With DFT (PBEsol), we obtain for NiAs-type titanium monoselenide (+2% (11-20) biaxial strain) a density of states within about 0.2 eV of the Fermi level of 0.524 states/eV per atom, an energy relative to the unstrained cell of 9.841 meV/atom and a mean in-plane stress, positive in tension of 4.840 GPa.
Calculations on Au3Cu (space group No. 221) (uniaxial [111] strain of -1.5%) with HSE06 hybrid DFT yield a density of states within about 0.2 eV of the Fermi level of 0.266 states/eV per atom, a mean Fermi velocity of 10.09 10⁵ m/s, an energy relative to the unstrained cell of 0.747 meV/atom and a uniaxial stress, positive in tension of -1.292 GPa.
With r2SCAN meta-GGA, we obtain for MgFeO2 (space group No. 141) a net magnetic moment of 1.00 μB per atom.
With HSE03, we obtain for Pb2SiC3 (space group No. 156) a volume of 15.8 Å³ per atom.
With r2SCAN meta-GGA, we obtain for Al2PAsO8 (space group No. 65) a lowest optical phonon at the zone centre (negative if imaginary) of 191.7 cm⁻¹, a mean electronic relative permittivity of 3.507 and a long-wavelength refractive index (mean over directions) of 1.873.
With DFT-LDA, we obtain for Rb2MoCl4Br2 (space group No. 139) a density of states within about 0.2 eV of the Fermi level of 0.529 states/eV per atom, a spin polarisation near the Fermi level of 99.75 % and a largest spin moment on one atom of 1.537 μB.
Calculations on ruthenium tetroxide (space group No. 15) (under 6 GPa) with rev-vdW-DF2 yield a calculated band gap of 1.99 eV.
With r2SCAN+rVV10, we obtain for 2H-molybdenum ditelluride (uniaxial [11-20] strain of +1%) a volume of 25.9 Å³ per atom. Measurements on unstrained MoTe2 (P63/mmc) find a volume of 24.96 Å³/atom (diffraction).
With DFT-LDA, we obtain for Ga2Al2N3P (space group No. 156) a formation energy of -0.94 eV per atom.
With r2SCANh+SOC, we obtain for BaGa2O4 (space group P6322) (on the lattice of BaAl2O4) a calculated band gap of 4.57 eV.
Calculations on TaAl2 (space group No. 65) with HSE06 hybrid DFT yield a calculated band gap of 0.00 eV.
Calculations on Ta2AlB (space group No. 194) with r2SCAN meta-GGA yield a resistivity at 300 K of 12.2 μΩ cm.
With DFT (PBEsol), we obtain for calcium pyrovanadate (space group No. 12) a shear modulus (Hill average) of 30.03 GPa, a Young's modulus (Hill average) of 79.78 GPa, a Poisson's ratio (Hill average) of 0.329, a longitudinal speed of sound in a polycrystal of 6.223 km/s and a transverse speed of sound in a polycrystal of 3.144 km/s.
With rSCAN, we obtain for NaMgSb (space group No. 216) a mean electron effective mass of 0.12 electron masses.
With HSE06 hybrid DFT, we obtain for Zn3S2Se (space group No. 71) a volume of 17.2 Å³ per atom.
With MACE-MPA-0 (machine-learned potential), we obtain for Pt5InAl4 (space group No. 123) a lowest optical phonon at the zone centre (negative if imaginary) of 19.02 cm⁻¹.